First-principles data

Within PBEsol, SnCdAgCuSe2Te2 (P1, No. 1) is found to have a V/N of 28.1 Å³ per atom.
Within r2SCAN, Zn2Li2Sr3As4 (P-3m1, No. 164) is found to have a V/N of 23.1 Å³ per atom.
Within HSE06, Al4CoRh2 (P4/mmm, No. 123) is found to have a V/N of 13.9 Å³ per atom.
Within r2SCAN+D3(BJ), beta-O (R-3m) (-2% biaxial strain in the (0001) plane) (remark: doubtful: two programs disagree under rVV10) is found to have a V/N of 17.6 Å³ per atom.
Within mBEEF, Bi4CuPd3Sr2 (P-4m2, No. 115) is found to have a V/N of 25.1 Å³ per atom.
Ni2Mn3Cr (Amm2, No. 38) (ε_biax = +0.8% in the (001) plane) was studied in MEAM (force field), where its V/N equals 12.0 Å³ per atom.
Within rVV10, C10H8Br2Cl2N2Pd (P-1, No. 2) is found to have a V/N of 13.7 Å³ per atom. Experimentally, it has a volume of 14.00 Å³/atom (150 K, diffraction).
AuCl3 (P21/c, No. 14) (under an applied pressure of 8 GPa) was studied in MACE-MPA-0+D3(BJ) (machine-learned potential), where its V/N equals 20.3 Å³ per atom. When AuCl3 (P21/c) at ambient pressure is measured, the volume is 26.81 Å³/atom (diffraction).
Within r2SCAN, Fe2RuCa3O9 (P4/mmm, No. 123) (remark: doubtful) is found to have a V/N of 11.1 Å³ per atom.
ordered Hf0.75Ti0.25O2 (Pmmm, No. 47) was studied in PET-OMAD-S (machine-learned potential), where its V/N equals 10.2 Å³ per atom.
Within r2SCAN, RbAg3F6 (Cmmm) is found to have a V/N of 16.8 Å³ per atom.
Ni2Pt5Co2Pd (P2/m, No. 10) (+2% axial strain in the [100] direction) was studied in PBEsol, where its V/N equals 13.4 Å³ per atom.